DFT results

Task: estimate the GGA-PBEsol result for CaHgAs in P63/mmc.
Answer: formation energy per atom -0.57 eV/atom

Q: What does GGA-PBE give for SrZn$_2$Si$_2$ in No. 44?
A: The DOS within ~0.2 eV of E$_F$ is 0.247 states/eV per atom.

Task: estimate the r²SCAN result for niobium mononitride (NbN) in No. 186.
Answer: atomic volume 13.1 Å³/atom
In the lab, NbN (Fm-3m) shows a volume of 10.47 Å³/atom (diffraction).

Q: What does SevenNet-l3i5 (machine-learned potential) give for Pb$_2$SbTaO$_6$ in No. 225 (remark: without LO-TO splitting)?
A: The top zone-centre optical mode is 716 cm⁻¹.